Hf2Ir (P4/mmm) / DFT (PBEsol) / calculated band gap 0.00 eV
Ti2TaW5 (C2/m) / hybrid DFT (HSE06) / calculated band gap 0.00 eV
SrO2 (C2/c), -2.25% biaxial strain in the (001) plane / DFT (r2SCAN) / calculated band gap 3.42 eV
K3Cu3As2 (R-3m) / DSH / calculated band gap 2.61 eV
VWN (Imma) / PBEsol+DMFT / calculated band gap 0.00 eV
HfZrPtS6 (P3m1), +2.25% biaxial strain in the (0001) plane / M08-SO / calculated band gap 3.59 eV
NaAuP2 (Cm) / B3PW91 / calculated band gap 1.00 eV
LuCuSi (P63mc), +3% biaxial strain in the (0001) plane, other dimensions held / mTASK / calculated band gap 0.00 eV
SrLaZnIn (F-43m), on the lattice of CaLaZnIn / r2SCAN+SOC / calculated band gap 0.00 eV
MgMnCr4Se8 (F-43m) / B3PW91 / calculated band gap 1.64 eV
ScRhGe (P-62m), on the lattice of ScCuGe / HISS / calculated band gap 0.00 eV
AgInCl4 (I-4), at 6 GPa / DD-r2SCANH / calculated band gap 4.78 eV
ordered Ge0.125Si0.875 (R3m) / DFT (LDA) / calculated band gap 0.43 eV
zinc-blende CdSe, +2.4% biaxial strain in the (110) plane, other dimensions held / hybrid DFT (HSE06) / calculated band gap 1.32 eV [expt.: unstrained CdSe (zincblende, F-43m): band gap 1.7 eV (300 K)]
MoN (P63/mmc), +1% uniaxial strain along [0001] / hybrid DFT (HSE06) / calculated band gap 0.00 eV [expt.: unstrained MoN (hexagonal, ordered, P63mc): band gap 0 eV (a metal, no gap)]
ordered Al2Sb0.5As0.5Bi (I-4) / PBE0 / calculated band gap 1.75 eV
Mg2ZnAs2 (P3m1) / TASK / calculated band gap 1.82 eV
ordered In0.5Ga0.5P0.25Sb0.75 (Cm), at 6 GPa / B1WC / calculated band gap 1.18 eV
CaCdO2 (P4/mmm) / evGW0@r2SCAN / calculated band gap 1.80 eV [expt.: Cd0.5Ca0.5O (alloy, Fm-3m): optical gap 2.83 eV]
Ni4AuSn3 (P4/mmm), on the lattice of Ni4AuGa3 / PBEsol+DMFT / calculated band gap 0.00 eV
NaBaTeF (P4/nmm) / optB88-vdW / calculated band gap 2.62 eV
TiP4 (C2/m), on the lattice of VP4 / vdW-DF3-opt1 / calculated band gap 0.00 eV
ordered ScTe0.5S0.5 (P63/mmc), -1.2% biaxial strain in the (0001) plane / SCAN / calculated band gap 0.00 eV
Nb2Ni4Al3Ge3 (I4/mmm), at 10 GPa / optB88-vdW / calculated band gap 0.00 eV